Computed values

1. orthorhombic SnCuZr in #62: r2SCAN, from the Fermi surface average plasma frequency 3.17 eV
2. tetragonal ordered Ti₂Ga₂.₅Al₀.₅ in #83: r2SCAN, from the Fermi surface average plasma frequency 3.50 eV
3. monoclinic Sn₄KS₈ in #12: r2SCAN+rVV10, from the Fermi surface average plasma frequency 2.29 eV
4. PdPtTe in P4/nmm: r2SCAN+rVV10, from the Fermi surface average plasma frequency 4.45 eV
5. tetragonal AlMg in #123: r2SCAN+rVV10, from the Fermi surface average plasma frequency 9.50 eV
6. CsBa2Bi2O7 in I4/mmm: r2SCAN, from the Fermi surface average plasma frequency 2.18 eV
7. rhombohedral In₃Se₂S₂ in #166: r2SCAN+rVV10, from the Fermi surface average plasma frequency 3.39 eV
8. MgAuIn in F-43m: r2SCAN, from the Fermi surface average plasma frequency 7.66 eV
9. trigonal Ta₄CN in #164: r2SCAN, from the Fermi surface average plasma frequency 5.49 eV
10. rhombohedral Zr₄ScTe₈ in #166: r2SCAN, from the Fermi surface average plasma frequency 3.11 eV
11. Ni2Ge in Pnma: r2SCAN, from the Fermi surface average plasma frequency 4.16 eV
12. orthorhombic BaLi₂Si in #59: r2SCAN, from the Fermi surface average plasma frequency 0.79 eV
13. tetragonal Hf₃LiN₄ in #139: r2SCAN, from the Fermi surface average plasma frequency 5.01 eV
14. trigonal PtTe₂ in #164: r2SCAN+rVV10, from the Fermi surface average plasma frequency 4.08 eV [measured: plasma energy 3.43 eV (in the basal plane, at 10 K, from infrared reflectivity, on a single crystal)]
15. cubic Pd₃S₄ in #227: r2SCAN, from the Fermi surface average plasma frequency 1.89 eV
16. trigonal Al₃Co₂ in #164: r2SCAN, from the Fermi surface average plasma frequency 4.76 eV
17. rhombohedral In₂MgLi₅ in #166: r2SCAN, from the Fermi surface average plasma frequency 6.46 eV
18. orthorhombic TiSCl in #59: r2SCAN+rVV10, from the Fermi surface average plasma frequency 1.73 eV
19. tetragonal Rh₂CsAs₂ in #139: r2SCAN+rVV10, from the Fermi surface average plasma frequency 3.33 eV
20. orthorhombic In₃Bi₂S₇ in #36: r2SCAN+rVV10, from the Fermi surface average plasma frequency 1.57 eV
21. C15 Ni₂Hf: r2SCAN, from the Fermi surface average plasma frequency 3.12 eV
22. monoclinic Sc₅AsSe₅ in #12: r2SCAN+rVV10, from the Fermi surface average plasma frequency 3.45 eV
23. Nb2Co3Ge in P63/mmc: r2SCAN, from the Fermi surface average plasma frequency 3.07 eV
24. orthorhombic Y₅Si₂Sb₂ in #64: r2SCAN, from the Fermi surface average plasma frequency 1.94 eV
25. Mg6TlIn3 in P21/m: r2SCAN, from the Fermi surface average plasma frequency 6.42 eV
26. tetragonal Cu₄YSi₃ in #123: r2SCAN, from the Fermi surface average plasma frequency 6.05 eV
27. TaSi in Pnma: r2SCAN, from the Fermi surface average plasma frequency 5.10 eV
28. cubic Be₂Au in #227: r2SCAN, from the Fermi surface average plasma frequency 6.24 eV
29. hexagonal ZnTi₃B₄ in #187: r2SCAN, from the Fermi surface average plasma frequency 3.93 eV
30. rhombohedral GaNi₃Ti₄ in #166: r2SCAN, from the Fermi surface average plasma frequency 2.31 eV
31. cubic ordered Ta₀.₂₅Nb₀.₇₅ in #225: r2SCAN, from the Fermi surface average plasma frequency 8.83 eV
32. tetragonal ZnPd₅Se in #123: r2SCAN, from the Fermi surface average plasma frequency 2.97 eV